First-principles data

BaSrZr2O6 [Fm-3m] (cell parameters taken from BaSrTi2O6) was studied in DFT-PBE, where its mean electron mass equals 0.45 electron masses.

InGaP2 [P3m1] (biaxial ε_∥ = +0.8%, (0001) plane) was studied in PBE+D3 (remark: without LO-TO splitting), where its top optical phonon equals 347 cm⁻¹. Experiment gives unstrained InGaP2 (alloy, F-43m) a highest zone-centre phonon of 372 cm⁻¹ (infrared transmission).

Within LAK, WReSe4 [P-6m2] (remark: doubtful: it includes the strain energy of another functional's geometry) is found to have an energy of formation of -0.28 eV per atom.

Within DFT (LDA), In5AlPSb5 [Cm] is found to have an energy of formation of -0.09 eV per atom.